First-principles data

Formula, Space group, Case, Method, Computed bandgap energy [eV], measured
Cd₅MnPt₆, Immm, -, DFT-HSE06, 0.00, -
BiMoN₃, Ama2, "+2% [100] uniaxial strain, lateral dimensions fixed", DFT-PBEsol, 0.62, -
InAl₂NAs₂, P3m1, at the lattice parameters of InGa₂NAs₂, DFT-PBEsol, 0.00, -
Nb₃Co₂NiSi₃, P3m1, uniaxial strain ∥ [0001]: +2%, optB88-vdW, 0.00, -
Sc8HfP6, R-3, at 1.5 GPa, DFT-r2SCAN, 0.00, -
CoAuCu₃In, P3m1, -, HSEsol, 0.00, -
AgCuAlInTe₄, I4̄, -, HSE03, 0.83, -
RuAl₂, Fddd, under biaxial strain of +1% in the (001) plane, HSE12, 0.86, "unstrained RuAl2 (Fddd): band gap = 0.3 eV (polycrystal, 95% dense, Arrhenius fit of resistivity above 500 K)"
antiperovskite Ti₃InN, -, under biaxial strain of +2% in the (001) plane, revTPSS, 0.00, -
CdZn₂SeTe₂, P3m1, uniaxial strain ∥ [112̄0]: +0.75%, TPSSh, 0.89, -
HgTe, P3221, -, HSE03, 1.17, HgTe (F-43m): band gap = 0.0 eV (300 K)
Ni₃Cu₃Sn₂, Pmmm, -, WC, 0.00, -